Simulation summary

| Compound | Space group | System | Theory | Remark | Result | lab value |
|---|---|---|---|---|---|---|
| CsK2InCl6 | R3 | Sr substituting for K (site 2 of 2), 1 in 6 | DFT-HSE06 | - | calculated widest DOS gap near the Fermi level E$_F$ 2.741 eV; calculated ε(lowest unoccupied) − ε(highest occupied) 1.345 eV; net spin magnetisation per cell 1 μB; maximum spin magnetic moment on a single atom 0.362 μB | - |
| ordered In$_{0.375}$Ga$_{0.625}$P$_{0.875}$Sb$_{0.125}$ | Pm | - | DFT-HSE06 | - | calculated widest DOS gap near the Fermi level E$_F$ 0.302 eV; calculated ε(lowest unoccupied) − ε(highest occupied) 0.302 eV | - |
| CaZrV$_2$O$_8$ | I$\bar{4}$m2 | Ti-on-vanadium substitution (Ti$_{V}$) (site 1 of 2), 1-in-6 replacement | HISS | - | calculated widest DOS gap near the Fermi level E$_F$ 4.293 eV; calculated ε(lowest unoccupied) − ε(highest occupied) 0.000 eV; net spin magnetisation per cell 1 μB; maximum spin magnetic moment on a single atom 0.194 μB | - |
| InGaAl2P4 | I-42m | Zn substituting for Al, 1 in 16 | DFT (LDA) | - | calculated widest DOS gap near the Fermi level E$_F$ 1.478 eV; calculated ε(lowest unoccupied) − ε(highest occupied) 0.000 eV | - |
| rock-salt PbSe | Fm-3m | Mg substituting for Pb, 1 in 16 | DFT-r2SCAN | - | calculated widest DOS gap near the Fermi level E$_F$ 0.651 eV; calculated ε(lowest unoccupied) − ε(highest occupied) 0.651 eV | undoped PbSe (cubic, Fm-3m): band gap = 0.27 eV (300 K) |
| γ-gallium monoselenide | - | Ti-on-Se substitution (Ti$_{Se}$) (site 1 of 2), 1-in-14 replacement | rVV10 | - | calculated widest DOS gap near the Fermi level E$_F$ 0.355 eV; calculated ε(lowest unoccupied) − ε(highest occupied) 0.355 eV | undoped GaSe (R3m): band gap = 2.0 eV |
| α-divanadium pentoxide | Pmmn | Rh-on-vanadium substitution (Rh$_{V}$), 1-in-8 replacement | HSEsol | - | calculated widest DOS gap near the Fermi level E$_F$ 2.783 eV; calculated ε(lowest unoccupied) − ε(highest occupied) 2.783 eV; net spin magnetisation per cell 2 μB; maximum spin magnetic moment on a single atom 0.926 μB | undoped V2O5 (Pmmn): band gap = 2.1 eV |
| ordered MoSSe$_{0.5}$Te$_{0.5}$ | R3m | - | DFT (LDA) | - | calculated widest DOS gap near the Fermi level E$_F$ 0.522 eV; calculated ε(lowest unoccupied) − ε(highest occupied) 0.522 eV | - |
| MgGeNb$_2$O$_8$ | Cm | Mo-on-Nb substitution (Mo$_{Nb}$) (site 2 of 2), 1-in-8 replacement | r2SCANh | doubtful | calculated widest DOS gap near the Fermi level E$_F$ 2.260 eV | - |
| InGa2As3 | P31m | Ge substituting for As (next to 4 Ga), 1 in 18 | DFT-HSE06 | - | calculated widest DOS gap near the Fermi level E$_F$ 0.665 eV; calculated ε(lowest unoccupied) − ε(highest occupied) 0.000 eV | - |
| YGaF$_6$ | Fm$\bar{3}$m | neutral vacant Ga site (Va$_{Ga}$), supercell size: 32 atoms | HISS | - | calculated widest DOS gap near the Fermi level E$_F$ 7.977 eV; calculated ε(lowest unoccupied) − ε(highest occupied) 0.761 eV; net spin magnetisation per cell 3 μB; maximum spin magnetic moment on a single atom 0.515 μB | - |
| Pb3S2Se | P4/mmm | Al substituting for Pb (next to 5 S and 1 Se), 1 in 12 | DFT-r2SCAN | doubtful: the cells may differ in a second way, such as a distortion that only some of them made, so their differences needn't come from the stated change | calculated widest DOS gap near the Fermi level E$_F$ 0.803 eV; calculated ε(lowest unoccupied) − ε(highest occupied) 0.000 eV | - |